Computed values

With r²SCAN, we obtain for Co2PO4 (I-42d) a mean atomic volume of 11.1 Å³/atom. Calculations on mercurous sulphate (P2/c) with r2SCAN+rVV10 yield a mean atomic volume of 16.4 Å³/atom. In the lab, it shows a volume of 16.59 Å³/atom (295 K, diffraction). Calculations on AuSr4N2I (R-3m) with r²SCAN yield a mean atomic volume of 25.7 Å³/atom. With r2SCAN+U, we obtain for vanadium(III) oxyfluoride (Pmn2_1) a mean atomic volume of 11.0 Å³/atom. Calculations on InGeTe3 (R-3) with r2SCAN+rVV10 yield a mean atomic volume of 31.8 Å³/atom. Calculations on Hf5Nb2Te4 (I4mm) with PBE yield a mean atomic volume of 25.1 Å³/atom. Calculations on Co2ThB2 (Fddd) with r²SCAN yield a mean atomic volume of 12.6 Å³/atom. Calculations on VMgNaO4 (Pc) with r²SCAN yield a mean atomic volume of 15.4 Å³/atom. With r²SCAN, we obtain for Co5Ti4Si2As2 (Cmm2) a mean atomic volume of 13.5 Å³/atom. Calculations on ThY2GeSe3 (Cc) with r2SCAN+rVV10 yield a mean atomic volume of 24.0 Å³/atom. With r2SCAN+rVV10, we obtain for CsAgCl3 (I4/mcm) a mean atomic volume of 26.8 Å³/atom. When CsAgCl3 (I4/mmm) is measured, the volume is 28.23 Å³/atom (diffraction). With PBE, we obtain for U5IrTe3 (P63/mcm) a mean atomic volume of 24.5 Å³/atom.